Ga<sub>2</sub>Se<sub>5</sub> (space group C2/m) by r²SCAN -> cell volume per atom 26 Å^3/atom
Pt<sub>7</sub>InSb<sub>2</sub> (space group I4/mmm) by r²SCAN+rVV10 -> bulk modulus B 196 GPa
Sc4SbTe3 (space group P63/mmc) by vdW-DF3-opt2 -> theoretical energy band gap 0.0 eV
MgCdTe<sub>2</sub> (space group P-4m2) by r²SCAN+rVV10 -> maximum electromechanical coupling coefficient k_t² 0.4 %, maximum longitudinal piezoelectric coefficient d<sub>33</sub> 3.8 pC/N, e<sub>33</sub>,max 0.14 C/m², largest transverse piezoelectric stress coefficient e<sub>31</sub>,f of a film clamped in plane 0.14 C/m², maximum longitudinal piezoelectric voltage coefficient 48.6 mV m/N, maximum energy harvesting figure of merit e<sub>31</sub>,f²/ε 0.2 GPa
rocksalt yttrium bismuthide by r²SCAN+rVV10 -> rigidity modulus 37 GPa, modulus of elasticity in tension 93 GPa
TaW (space group Fd-3m) by Ziman's formula (on r²SCAN's electron-phonon coupling, with PBEsol's spin-orbit correction) -> r2SCAN phonon-limited temperature coefficient of resistivity α at room temperature with any correction for spin-orbit coupling 0.362 % per K
Gd7Ni2Te2 (space group Imm2), (001) surface by r²SCAN -> surface energy σ 0.8 J/m^2
Zr<sub>2</sub>PTe (space group R3m) by r²SCAN, from the Fermi surface -> average plasma frequency 4.53 eV
Sr<sub>4</sub>CaO<sub>5</sub> (space group I4/m) by r²SCAN -> cell volume per atom 16 Å^3/atom
La<sub>4</sub>ThSbTe<sub>4</sub> (space group I4/m) by r²SCAN+rVV10 -> mass per unit volume 7.07 g/cm³, energy relative to competing phases 22 meV per atom, atomization energy per atom 5.28 eV/atom, DOS at the Fermi level 0.71 per eV per atom
Sr<sub>4</sub>Zn (space group I4/mmm) by r²SCAN -> mass per unit volume 3.09 g/cm³, atomization energy per atom 1.79 eV/atom, DOS at the Fermi level 0.92 per eV per atom
silver aluminum telluride (AgAlTe<sub>2</sub>) (space group P-4m2) by r²SCAN -> cell volume per atom 31 Å^3/atom; vs experimental value: AgAlTe2 (I-42d): volume = 29.31 Å³/atom (diffraction)